DFT (LDA) run on tetragonal FeCo5Ga2 intermetallic (space group I4/mmm, no. 139), ε_[100] = +2%, uniaxial finished: net moment = 1.09 μB per atom
DFT-r2SCAN run on tetragonal palladium silver selenide Pd5AgSe (space group P4/mmm, no. 123) finished: computed band gap = 0.00 eV
DFT-r2SCAN run on Ag3Pd3InSb (space group Imm2) finished: density of states within about 0.2 eV of the Fermi level = 0.353 states/eV per atom
MACE-MPA-0 (machine-learned potential) run on tetragonal WIr2Co intermetallic (space group P4/mmm, no. 123) finished: bulk modulus = 336 GPa
rev-vdW-DF2 run on beta-GaS (space group P63/mmc), at 2 GPa finished: volume = 20.5 Å³ per atom [measured: GaS (P63/mmc) at ambient pressure: volume = 21.57 Å³/atom (diffraction)]
vdW-DF2 run on cubic SrSiS3 (space group Pm-3m, no. 221) finished: bulk modulus = 53 GPa
DFT-PBEsol run on trigonal HfNiCuAl intermetallic (space group P-3m1, no. 164) finished: volume = 14.4 Å³ per atom
DFT-PBEsol run on orthorhombic Hf4TiPt3 intermetallic (space group Cmmm, no. 65) finished: density of states within about 0.2 eV of the Fermi level = 1.168 states/eV per atom
PET-OMAD-S (machine-learned potential) run on monoclinic indium magnesium sulfide In4MgS3 (space group P2/c, no. 13) finished: energy of formation = -0.32 eV per atom
r2SCAN+D3(BJ) run on monoclinic ZrSe3 (zirconium triselenide) (space group P2_1/m, no. 11), +3% equibiaxial strain in (001) finished: volume = 25.0 Å³ per atom [measured: unstrained ZrSe3 (P21/m): volume = 23.89 Å³/atom (diffraction)]
rev-vdW-DF2 run on Ge4Se3Te (space group Pm), -1.6% uniaxial strain along [010] finished: computed smallest direct gap = 0.670 eV
MACE-MPA-0 (machine-learned potential) run on U3RuRh2Sn3 (space group P-6), +1.5% biaxial strain in the (0001) plane finished: volume = 21.1 Å³ per atom